BaBe2N2 (space group I4/mcm) by a search for surface states (r2SCAN+rVV10) => theoretical E_g(surface, semilocal) 0.59 eV
Mg3TeO6 (space group R-3) by DD-r2SCANH with spin-orbit coupling => theoretical band gap 7.02 eV
CdBe4Te5 (space group I-4m2), sodium-on-cadmium substitution by the study of a defect (r2SCAN+rVV10, against HSE06's band edges) => mid-gap defect formation energy in the most favourable chemical-potential limit -0.06 eV
BaHgHf7O16 (space group R3) by r2SCAN0 => formation energy from the elements -3.50 eV/atom
Rh2Cd2B (space group Cmcm) by r2SCANh => density 10.23 g cm⁻³, energy relative to the most stable decomposition products -22 meV atom⁻¹
Ba3OSe2 (space group C2/c) by an optimally tuned hybrid (PBE-based, with a spin-orbit correction) => excess of the minimum direct energy gap over E_g as predicted by the optimally tuned hybrid 0.05 eV
ZnInGaO4 (space group R3m) by DFT-r2SCAN => theoretical E_g^dir 1.74 eV [lab value: ZnInGaO4 (R-3m): band gap = 3.27 eV (powder, optical gap)]
Ag2CuPS4 (space group I-4), (110) facet by DFT-r2SCAN => surface energy σ 0.41 J m-2
BaTe2 (space group I4/mcm), (112) surface by r2SCAN+rVV10 => surface energy σ 0.49 J m-2
PrMnO4 (space group P21/c), (110) surface, against: Si by band alignment (HSE06, as a correction to r2SCAN+rVV10) (remark: about 0.4 eV less on a face of like energy; 4f levels left out) => electron barrier height Φ_e from Si at the most stable surface calculated with HSE06 -0.03 eV, HSE06 limiting injection barrier from Si -0.03 eV
Mg2PN3 (space group Cmc21) by DFT-HSE06 => theoretical band gap 5.11 eV [lab value: band gap = 5.0 eV (powder, diffuse reflectance)]
Ba3LaIn4 (space group P4/mmm) by DFT-PBEsol => formation energy from the elements -0.44 eV/atom
TlSb15Br48 (space group Cm) by HSE06+D3 => theoretical band gap 2.91 eV
Dy3TeSe2 (space group P-3m1) by r2SCAN+rVV10 => cell volume per atom 24.9 A^3/atom
Hf3C2 (space group Fddd) by DFT-r2SCAN => formation energy from the elements -0.93 eV/atom
Ca2Hf7O16 (space group R-3), ion: O, by: vacancy, directions: 3 by a learned potential (on structures that it relaxed and DFT didn't) => O vacancy migration barrier for 3D diffusion (machine-learning potential) 2.12 eV
Nd2Zn15Ge2 (space group R-3m), (11-20) facet by DFT-r2SCAN => molecular N2 adsorption energy (DFT, r2SCAN) -0.39 eV
Zn2TiO4 (space group I-42d) by DFT-r2SCAN => formation energy from the elements -2.32 eV/atom [lab value: Zn2TiO4 (Fd-3m): formation enthalpy = -1650 kJ/mol (298 K)]
CaNiGa4 (space group Cmcm) by DFT (LDA) => net magnetization 0.00 μB per atom
Ba2CuSn3 (space group Fmmm), (110) facet by DFT-r2SCAN => surface energy σ 0.63 J m-2
orthorhombic perovskite NaUO3, neutral oxygen vacancy by r2SCAN+U => total magnetic moment change ΔM upon vacancy formation 0.00 μB
Sc2TeSe2 (space group Fddd) by HSE06+D3 => formation energy from the elements -1.79 eV/atom
Sr3Al2As4 (space group C2/c) by G0W0 with spin-orbit coupling => theoretical band gap 2.20 eV
Sc4Sn2N (space group I4/mmm) by DFT-r2SCAN => density 5.01 g cm⁻³, energy relative to the most stable decomposition products 5 meV atom⁻¹, cohesive energy (E_coh) 5.07 eV/atom, density of states at the Fermi level 0.75 per eV per atom